DFT results

formula & space group & system & theory & average volume per atom [Å³ per atom] & observed \\
\hline
ZrNbO$_{4}$F & #17 & - & HSEsol & 13 & - \\
La$_{3}$AgGeS$_{7}$ & #173 & - & r²SCANh & 23 & - \\
rocksalt ytterbium(II) oxide & - & - & r²SCAN+rVV10 & 13 & volume = 14.35 Å³/atom (diffraction) \\
gallium antimonate & #65 & - & r²SCAN & 11 & - \\
Sc$_{6}$Te$_{2}$Se & #12 & - & r²SCAN & 23 & - \\
La7ScInAl7O24 & Cm & no spin & r²SCANh & 11 & - \\
MoGeAs & C2/m & - & r²SCAN & 17 & - \\
strontium dioxide & #139 & - & HSEsol & 13 & volume = 13.76 Å³/atom (diffraction) \\
Bi2TeS2 & R3m & - & rev-vdW-DF2 & 29 & - \\
disodium trititanate & #11 & - & HSE & 12 & volume = 12.16 Å³/atom (diffraction) \\
Na$_{3}$Sn$_{4}$S$_{8}$ & #12 & - & r²SCAN+rVV10 & 22 & - \\
Zr$_{5}$As$_{2}$Te$_{4}$ & #12 & - & r²SCAN+D4 & 25 & - \\
ScZrO$_{2}$ & #166 & no spin & r²SCAN & 12 & - \\
Li2BeSiO4 & Pc & - & r²SCAN+rVV10 & 9 & volume = 8.88 Å³/atom (diffraction) \\
DyAg4Cd & F-43m & - & r²SCAN & 20 & - \\
Zr$_{6}$Mn$_{7}$ & #12 & - & r²SCAN & 18 & - \\
MgAgAs-type ErPdSb & - & - & r²SCAN & 23 & - \\
Sr23CaHf4O32 & Cmmm & - & r²SCAN & 17 & - \\
mullite-type Bi$_{2}$Fe$_{4}$O$_{9}$ & - & - & HSE & 14 & volume = 13.34 Å³/atom (diffraction) \\
Mg$_{3}$PdAl$_{4}$(HPO$_{4}$)$_{4}$(PO$_{4}$)$_{4}$·8H$_{2}$O & #1 & - & r²SCAN & 10 & - \\
CaGa$_{2}$Si$_{2}$O$_{8}$ & #15 & - & r²SCAN & 13 & - \\
CuBe$_{2}$GaTe$_{4}$ & #82 & - & r²SCAN+rVV10 & 25 & - \\
La$_{3}$Ni$_{3}$Sn & #176 & - & r²SCAN & 25 & - \\
NiVTe$_{2}$ & #53 & - & r²SCAN & 23 & - \\
MnCoAl$_{2}$ & #123 & - & r²SCAN & 12 & - \\
MnAu4 & I4/m & - & r²SCAN & 17 & - \\
Cd5TeSe4 & I-4m2 & - & r²SCAN & 30 & - \\
spinel cadmium indium selenide & - & - & r²SCAN+rVV10 & 26 & - \\
trilead diarsenate & #14 & - & r²SCAN & 15 & volume = 15.04 Å³/atom (diffraction) \\
CsNdO$_{2}$ & #194 & - & r²SCAN & 20 & volume = 20.03 Å³/atom (diffraction) \\
KCuZnTe2 & I-4m2 & - & r²SCAN+rVV10 & 27 & - \\
Ca3MoO6 & R-3 & - & r²SCAN & 14 & - \\